Simulation summary

silica (SiO<sub>2</sub>) (space group Cc), -3.6% strain applied along the [010] axis; PET-OMat-S (machine-learned potential); average volume per atom: 15.1 Å3/atom; vs measured: unstrained SiO2 (Cc): volume 14.65 Å³/atom (diffraction)
Cd<sub>5</sub>S<sub>2</sub>SeTe<sub>2</sub> (space group R3m), (0001)-plane biaxial strain: +1%; PBEsol; average volume per atom: 29.4 Å3/atom
TlNbS<sub>3</sub> (space group Pnma); r2SCAN; average volume per atom: 23.6 Å3/atom
In<sub>3</sub>Ga<sub>2</sub>N<sub>5</sub> (space group R3m); PET-OMAD-S (machine-learned potential); average volume per atom: 13.9 Å3/atom
Y<sub>3</sub>AlAs<sub>4</sub> (space group P3m1), at a pressure of 8 GPa; LDA (remark: doubtful: the cell's symmetry or starting geometry may have kept it from a lower structure); average volume per atom: 24.4 Å3/atom
Al<sub>2</sub>AsSb (space group Pmn2<sub>1</sub>), -4.5% strain applied along the [010] axis; PBEsol; average volume per atom: 25.3 Å3/atom
Zn<sub>2</sub>SSe (space group I-42m); PBEsol; average volume per atom: 20.8 Å3/atom
Ba<sub>2</sub>PbSnO<sub>6</sub> (space group P4/mmm), (001)-plane biaxial strain: +1%; PBEsol; average volume per atom: 15.1 Å3/atom
NbRuCo (space group Imma); r2SCAN; average volume per atom: 13.9 Å3/atom
Cd<sub>2</sub>ZnSe<sub>3</sub> (space group I-4m2); PBE+D3(BJ); average volume per atom: 26.8 Å3/atom
RuHfPb₂O₆ (space group Fm3̄m), uniaxial [110] strain of +0.75%; PBEsol; average volume per atom: 12.9 Å3/atom
InGa<sub>2</sub>As<sub>3</sub> (space group Cm); PBE; average volume per atom: 25.8 Å3/atom